Computed values

When phenacite-type trigermanium tetranitride is calculated with DFT-r2SCAN, the computed minimum vertical gap between the valence and conduction bands is 2.67 eV.

When Cs2MnTe2 (space group Ibam, orthorhombic) is calculated with r2SCAN+rVV10, the conduction-band density of states effective mass is 1.10 m_e, the effective electron mass mn* in the direction of lowest mass is 0.72 m_e, the heaviest principal electron mass is 1.81 m_e, the energy separation to the next conduction band at the CBM is 0.28 eV, the density of states effective mass of holes mdh is 6.53 m_e and the effective hole mass mh* along the direction of smallest mass is 2.87 m_e.

When Ce2MnN3 (space group Immm, orthorhombic) is calculated with DFT-r2SCAN, the magnetic moment is 0.00 μ_B/atom.

We ran r2SCAN+rVV10, averaged at 300 K on In7Te10 (space group R32, rhombohedral) and found that its direction-averaged hole mass is 2.74 m_e.

We ran DFT-r2SCAN on K2Ni3S4 (space group Fddd) and found that its wave-like tunneling fraction of the lattice thermal conductivity at room temperature calculated with r2SCAN is 8 %, its lattice thermal conductivity anisotropy ratio κ_max/κ_min at room temperature (BTE, r2SCAN) is 7.30, its smallest principal value of the lattice thermal conductivity tensor at room temperature from the Boltzmann transport equation with r²SCAN is 0.44 W/mK, its r2SCAN average phonon linewidth-to-frequency ratio at room temperature is 1.7 %, its r2SCAN-BTE phonon thermal conductivity at room temperature, maximised over all directions is 3.18 W/mK and its r2SCAN BTE mean free path Λ50 at 50% thermal conductivity accumulation at room temperature is 7.4 nm.

When Ru3Rh4P4 (space group P-6m2, hexagonal) is calculated with time-dependent LDA, the TDDFT principal electron energy-loss peak position is 25.9 eV.

We ran DFT-HSE06 on SrGaSn (space group P63mc) and found that its computed band gap Eg is 0.00 eV.

We ran DFT-r2SCAN on Y2NbN3 (space group Immm, orthorhombic) and found that its formation energy per atom is -1.64 eV per atom.

When K3Be4P5O18 (space group P-1) is calculated with a learned potential, on a structure that the potential relaxed and DFT didn't, the mean atomic volume of the structure optimised with a machine-learned potential and not with DFT is 14.01 A^3/atom, the MLIP formation energy (MLIP-relaxed structure, no DFT relaxation) is -2.745 eV per atom and the ML-potential decomposition energy (negative if stable, structure relaxed by the potential and not by DFT) is 50 meV/atom.

When PdB (space group Fm-3m, cubic) is calculated with DFT-r2SCAN, the formation energy per atom is 0.43 eV per atom.

We ran DFT-r2SCAN on Li2PbSnS4 (space group I-42m, tetragonal) (remark: without LO-TO splitting) and found that its maximum zone-center phonon frequency (no LO-TO splitting) is 369 1/cm.

When Na2Ga3N3 (space group P3m1, trigonal) is calculated with DFT-r2SCAN, the volumetric mass density is 3.97 g/cm^3, the energy relative to competing phases is 86 meV/atom, the cohesive energy Ec is 3.53 eV per atom and the DOS at the Fermi level is 0.11 per eV per atom.

When AgTmGe2S4 (space group Pm) is calculated with r2SCAN+rVV10, the formation energy per atom is -0.88 eV per atom.

When K2Ga2O(BO3)2 (space group P321, trigonal) is calculated with DFT-HSE06, the computed band gap Eg is 5.76 eV.

When ZnGa2 (space group P4/mmm, tetragonal) is calculated with DFT-r2SCAN, the volumetric mass density is 6.58 g/cm^3, the energy relative to competing phases is 73 meV/atom, the cohesive energy Ec is 2.31 eV per atom and the DOS at the Fermi level is 0.28 per eV per atom.

When KF3 (space group Pnnm, orthorhombic) is calculated with r2SCAN+rVV10, the V/N is 16.2 A^3/atom.

We ran DFT-HSE06 on CsHgSbSe3 (space group Cmcm, orthorhombic) and found that its computed band gap Eg is 0.97 eV. Experiment gives it a band gap of 1.6 eV (powder, diffuse reflectance).

We ran DFT-r2SCAN on BiSbCl2 (space group C2/m, monoclinic) and found that its highest ²⁰⁹Bi NQR frequency is 262.9 MHz.

We ran phonons alone in PBEsol, at 300 K on SrPt (space group P63/mmc) and found that its electron mean free path λ (300 K) is 18.4 nm.

We ran DFT-r2SCAN on Ho2Yb7O10 (space group Cmcm, orthorhombic) and found that its V/N is 13.7 A^3/atom.

When Cs2ZrSnTe4 (space group P2/c, monoclinic) is calculated with r2SCAN+rVV10, the low-frequency dielectric constant is 22.7.

We ran BEEF-vdW on CaRhP (space group Pnma, orthorhombic) and found that its formation energy per atom is -0.94 eV per atom.

We ran DFT-HSE06 on SiBr2Cl4 (space group P1, triclinic) and found that its computed minimum vertical gap between the valence and conduction bands is 2.22 eV.

We ran Boltzmann equation in r2SCAN on LiYZnN2 (space group P3m1, trigonal) (temperature: 300) and found that its orientationally averaged κ_lat at room temperature from r2SCAN is 9.9 W/mK, its smallest principal value of the lattice thermal conductivity tensor at room temperature from the Boltzmann transport equation with r²SCAN is 9.79 W/mK, its lattice thermal conductivity anisotropy ratio κ_max/κ_min at room temperature (BTE, r2SCAN) is 1.02, its ⟨Γ/ω⟩ (phonon BTE, r2SCAN, 300 K) is 2.2 % and its relative coherence contribution to the lattice thermal conductivity at room temperature (BTE, r2SCAN) is 2 %.